* perovskite yttrium scandate: DFT-PBEsol theoretical minimum direct band gap 4.473 eV
* litharge (lead(II) oxide), uniaxial strain ∥ [110]: +1%: rVV10 theoretical minimum direct band gap 1.963 eV [measured: unstrained PbO (P4/nmm): smallest direct gap 2.84 eV (300 K, optical absorption)]